Calculated properties

Formula & Symmetry & Case & Method & Remark & Result & lab value \\
\hline
Na2BaS2 & P-3m1, No. 164 & substitutional phosphorus on the sulfur site (P(S)), site fraction 1/12 & r2SCAN & - & total magnetization of the cell 1 Bohr magnetons; max. atomic spin moment ms 0.328 Bohr magnetons & - \\
rock-salt NbC & - & neutral carbon-site vacancy (V(C)), 32-atom supercell, Nb-rich conditions & SevenNet-0 (machine-learned potential) & - & defect formation enthalpy ΔHf -1.1 eV & - \\
IrO2 & Pa-3 & (110) surface, 5.2 Å film & r2SCAN & doubtful: the cells may differ in a second way, such as a distortion that only some of them made, so their differences needn't come from the stated change & average DOS within approximately ±0.2 eV of the Fermi level 0.312 states/eV per atom & - \\
Ga3PAsSb & P3m1, No. 156 & (11-20) surface plane, slab thickness = 6.1 Å & PBE+D3(BJ) & - & computed minimum direct band gap 0.358 eV & - \\
rhombohedral Bi2Se3 & - & two-dimensional structure, 2-layer stack & r2SCAN+D3(BJ) & - & EA 5.0 eV & - \\
α-Li3N & - & neutral lithium-site vacancy (V(Li)) (2-fold site), 32-site supercell & LDA & doubtful & total magnetization of the cell 0.902 Bohr magnetons & - \\
Ge7Si5 & P1, No. 1 & neutral germanium-site vacancy (V(Ge)) (site 2 of 7), 24-atom supercell, Si-rich conditions & MACE-MPA-0 (machine-learned potential) & - & defect formation enthalpy ΔHf 2.5 eV & - \\
Ga2NAs & Pmn2_1, No. 31 & (100) surface plane, slab thickness = 5.4 Å & r2SCAN & - & specific surface energy 0.8 J/m² & - \\
ZrTiN2 & R-3m & neutral Zr-on-Ti antisite, 32-atom cell & PBE & - & average DOS within approximately ±0.4 eV of the Fermi level 0.370 states/eV per atom & - \\
InAlN2 & P3m1 & C substituting for N (next to 3 Al and 1 In), 1 in 18 & MACE-MPA-0 (machine-learned potential) & - & substitution energy 2.8 eV & - \\
ordered YbSe0.5S0.5 & P4/mmm, No. 123 & - & r2SCAN & - & cell volume per atom 23 Å^3/atom & - \\
ordered Al0.5Ga0.5As0.5Sb0.5 & Pm, No. 6 & - & r2SCAN & doubtful: the gap is so narrow that the bands may be crossed or inverted & computed band gap Eg 0.1 eV & - \\
monoclinic ZrO2 & - & (100) surface plane, slab thickness = 10.1 Å & PBE0@PBE & - & computed minimum direct band gap 6.131 eV & bulk ZrO2 (monoclinic, P21/c): smallest direct gap = 5.3 eV (electron energy loss spectroscopy) \\
rock-salt ZnO & Fm-3m, No. 225 & (110) surface plane, slab thickness = 6.1 Å & BLYP+D3 & - & specific surface energy 2.0 J/m² & - \\
bcc Fe & Im-3m & - & PBE & - & cell volume per atom 11 Å^3/atom & volume = 11.77 Å³/atom (300 K, diffraction) \\
SnSb2S2Te2 & R3m & - & optB88-vdW & - & E_form -0.3 eV per atom & - \\
ZnNa6Ge2 & C2/m, No. 12 & (010) surface plane, slab thickness = 7.8 Å & PBEsol+D3(BJ) & - & work function φ 3.1 eV & - \\
FeCo4 & Immm & (001) surface, 18.9 Å film & PBE & - & nearest-neighbor distance averaged over all atoms 2.449 Å; distance between the top and bottom atomic planes of the slab 17.39 Å; minimum interatomic distance 2.390 Å & - \\
Janus SnSSe & - & two-dimensional structure, 2-layer stack & PBE+D3(BJ) & doubtful & ionisation energy 6.3 eV & - \\
ordered In0.5Al0.5GaS3 & Cm, No. 8 & - & PBEsol & - & minimum interatomic distance 2.276 Å & - \\
NbTa2Si6 & C222, No. 21 & - & PBE & - & average DOS within approximately ±0.2 eV of the Fermi level 0.370 states/eV per atom & - \\
θ-Al2O3 & C2/m & (100) surface, 11.6 Å film & LDA & - & ionisation energy 7.3 eV & - \\
Bi4P4TeS5 & P2/m & - & r2SCAN & doubtful: it includes the strain energy of another functional's geometry & mixing energy relative to Bi2P2Te3 and Bi2P2S3 in the R-3m structure -16.98 meV atom⁻¹ & - \\
Hf2SSeTe2 & Cm & Br substituting for S (site 2 of 2), 1 in 4 & LDA & doubtful: it includes the strain energy of another functional's geometry & substitution energy 0.3 eV & - \\